DFT results

Within WC, fcc NbH₂ is found to have a C44 of 92.93 GPa, a polycrystalline Poisson's ratio ν (Hill average) of 0.308, an aggregate compressional wave velocity VP of 6.735 km/s, a polycrystalline transverse sound velocity of 3.546 km/s and a Debye temperature derived from elastic moduli of 596.6 K. Within DFT (PBEsol), K₆ZnS₄ in P6₃mc, hexagonal (-0.75% uniaxial strain along [11-20]) is found to have a lattice constant a of 9.703 Å, a c-axis length of 7.594 Å, a mass density of 2.308 g cm⁻³, a mean nearest-neighbour distance of 2.791 Å, a shortest center-to-vertex distance in the Zn coordination polyhedron of 2.393 Å and a longest Zn–neighbour distance in the first coordination sphere of 2.403 Å. Measurements on unstrained K6ZnS4 (P63mc) find a = 9.779, c = 7.623 Å (powder X-ray diffraction). Within DFT-LDA, zinc-blende BP is found to have a cell volume per atom of 11.3 Å^3/atom. Experimentally, it has a volume of 11.68 Å³/atom (diffraction). Within DFT (PBEsol), AlSbP₂Br₂ in P2/m, monoclinic is found to have a mass density of 4.396 g cm⁻³, a mean nearest-neighbour distance of 2.464 Å, a lattice constant a of 4.696 Å, a unit-cell parameter b of 3.883 Å, a c-axis length of 7.770 Å and a β (conventional cell) of 98.93 deg. BaCaHf₂O₆ in P4/mmm, tetragonal was studied in DFT (PBEsol) (remark: doubtful), where its directional harmonic mean hole mass ⟨1/mh*⟩⁻¹ equals 1.201 mₑ. Within DFT (PBEsol), Pb₃ZrTi₂O₉ in Pm, monoclinic (+0.8% uniaxial strain along [001]) is found to have a cell volume per atom of 13.2 Å^3/atom. ScNbGe₄ in F222, orthorhombic (on the lattice of ScNbSi4) was studied in DFT (PBEsol), where its computed Eg equals 0.00 eV. A sheet of Ga2SeS (-1% biaxial strain in its plane) was studied in DFT (PBE), where its strain energy equals 1.903 meV per atom and its mean in-plane 2D stress (positive = tensile) equals -0.972 N/m. Within PET-OMat-S (machine-learned potential), Nb2WCrN2 in P4mm is found to have a ΔHf of -0.68 eV per atom. HfPtSe₄ in P2/m, monoclinic was studied in HSE06 hybrid DFT, where its computed Eg equals 0.54 eV. Within DFT-LDA, HfGeO₄ in Cmmm, orthorhombic (+3% biaxial strain in the (001) plane, other dimensions held) is found to have a lowest optical phonon frequency at Γ (imaginary shown as negative) of 141.6 cm^-1. Within LAK, diamond-cubic Ge in Fd-3m (remark: without LO-TO splitting) is found to have a highest optical phonon frequency at Γ of 296 cm^-1. Experiment gives it a highest zone-centre phonon of 300 cm⁻¹ (at room temperature, by Raman spectroscopy, on intrinsic Ge).